First-principles data

Formula & Symmetry & System & measured & Theory & Remark & Result \\
\hline
LaY4Cu & P4/mmm & - & - & DFT (r2SCAN) & - & product of resistivity and electron mean free path along the c direction 24.09 10⁻¹⁶ Ω m² \\
Cs$_2$NaAlBr$_6$ & Fm$\bar{3}$m & - & - & DFT-PBEsol & - & ε$_s$ 8 \\
SrPb$_2$SnO & P4/mmm & lattice fixed to that of Ba$_2$SrSnO & - & DFT-PBEsol & without LO-TO splitting & highest Γ-point phonon frequency 192 cm⁻¹ \\
ordered In$_{0.25}$Ga$_{0.75}$P$_{0.5}$Sb$_{0.5}$ & R3m & +3% shear deformation between [11$\bar{2}$0] and [1$\bar{1}$00] & - & HISS & - & E$_{strained}$ − E$_{unstrained}$ 4.054 meV atom⁻¹; shear stress 1.457 GPa \\
Pb$_3$Zn$_2$STe$_4$ & Cm & - & - & DFT (r2SCAN) & - & theoretical band gap E$_g$ 1.1 eV \\
PbSc$_2$SnO$_6$ & R3 & - & - & hybrid DFT (HSE06) & without LO-TO splitting & highest Γ-point phonon frequency 671 cm⁻¹ \\
rhombohedral WS$_2$ & - & +2.25% shear deformation between [11$\bar{2}$0] and [0001] & WS2 (P63/mmc): highest zone-centre phonon 438 cm⁻¹ (at 300 K, by infrared reflectance, on a pressed pellet) & rVV10 & without LO-TO splitting & highest Γ-point phonon frequency 412 cm⁻¹ \\
ordered YZnAl$_2$Si$_{0.5}$Ge$_{0.5}$ & Amm2 & - & - & PET-OMat-S (machine-learned potential) & - & minimum optical phonon frequency ω$_{min}$ at the Γ point (imaginary modes negative) 75.15 cm⁻¹ \\